DFT results

Task: estimate the HSEsol result for monoclinic In<sub>3</sub>Ga<sub>4</sub>SbAs<sub>6</sub> [Cm].
Answer: calculated E<sub>gap</sub> 0.43 eV

Q: What does r2SCANh give for tetragonal CdZn<sub>3</sub>O<sub>4</sub> [P-4m2] (uniaxial strain ∥ [001]: -0.5%)?
A: The calculated E<sub>gap</sub> is 1.50 eV.
In experiments on CdZn3O4 (alloy, P63mc), the band gap is 2.46 eV (film, near-band-edge luminescence).